{"formula": "1T-platinum diselenide", "sg": "P-3m1", "case": "external pressure of 1 GPa", "xc": "PBE+D3(BJ)", "cell volume per atom [A^3/atom]": 19, "measured": "PtSe2 (P-3m1) at ambient pressure: volume = 20.18 Å³/atom (diffraction)"}
{"formula": "bcc iron", "xc": "DFT (PBE)", "cell volume per atom [A^3/atom]": 12, "measured": "volume = 11.64 Å³/atom (10 K, diffraction)"}
{"formula": "tetragonal lutetia (Lu2O3)", "sg": "P-4m2", "xc": "DFT (PBEsol)", "cell volume per atom [A^3/atom]": 14, "measured": "Lu2O3 (I213): volume = 14.02 Å³/atom (diffraction)"}
{"formula": "InGaAs2", "sg": "P3m1", "xc": "SevenNet-l3i5+D3(BJ) (machine-learned potential)", "cell volume per atom [A^3/atom]": 26}
{"formula": "trigonal ordered ZnS0.875Se0.125", "sg": "P3m1", "case": "+1.5% (0001) biaxial strain", "xc": "DFT (PBE)", "cell volume per atom [A^3/atom]": 21}
{"formula": "defect chalcopyrite cadmium gallium telluride", "case": "uniaxial [001] strain of +0.75%", "xc": "SevenNet-0 (machine-learned potential)", "cell volume per atom [A^3/atom]": 34, "measured": "unstrained CdGa2Te4 (I-4): volume = 31.32 Å³/atom (diffraction)"}
{"formula": "B1 tantalum monocarbide", "xc": "DFT (PBEsol)", "cell volume per atom [A^3/atom]": 11, "measured": "volume = 11.04 Å³/atom (diffraction)"}
{"formula": "monoclinic ordered Ga0.8Al0.2As", "sg": "Cm", "case": "uniaxial [010] strain of +1%", "xc": "DFT (PBE)", "cell volume per atom [A^3/atom]": 24}
{"formula": "Pt3IrGe2Si2", "sg": "Pm", "case": "+1.5% biaxial strain in the (010) plane", "xc": "DFT (PBEsol)", "cell volume per atom [A^3/atom]": 15}
{"formula": "orthorhombic Au3Ag3Sn2", "sg": "Pmm2", "xc": "SevenNet-0 (machine-learned potential)", "cell volume per atom [A^3/atom]": 20}
{"formula": "cristobalite-type boron arsenate", "case": "+2% (110) biaxial strain", "xc": "DFT (PBEsol)", "cell volume per atom [A^3/atom]": 12, "measured": "unstrained BAsO4 (I-4): volume = 11.26 Å³/atom (diffraction)"}
{"formula": "tetragonal KAsTe2", "sg": "P4/mbm", "xc": "PET-MAD-S 1.6 (machine-learned potential)", "cell volume per atom [A^3/atom]": 34}
{"formula": "monoclinic cadmium metasilicate (CdSiO3)", "sg": "C2/m", "xc": "DFT (r2SCAN)", "cell volume per atom [A^3/atom]": 11, "measured": "CdSiO3 (P21/c): volume = 12.62 Å³/atom (293 K, diffraction)"}
{"formula": "rhombohedral ZrSi3O8", "sg": "R3m", "xc": "MACE-MPA-0 (machine-learned potential)", "cell volume per atom [A^3/atom]": 20}
{"formula": "cubic potassium iron trifluoride (KFeF3)", "sg": "Pm-3m", "xc": "DFT (PBEsol)", "remark": "not the ground state", "cell volume per atom [A^3/atom]": 14, "measured": "volume = 13.98 Å³/atom (diffraction)"}
{"formula": "CoAs2", "sg": "Pa-3", "xc": "DFT (PBE)", "cell volume per atom [A^3/atom]": 16, "measured": "CoAs2 (P21/c): volume = 15.42 Å³/atom (diffraction)"}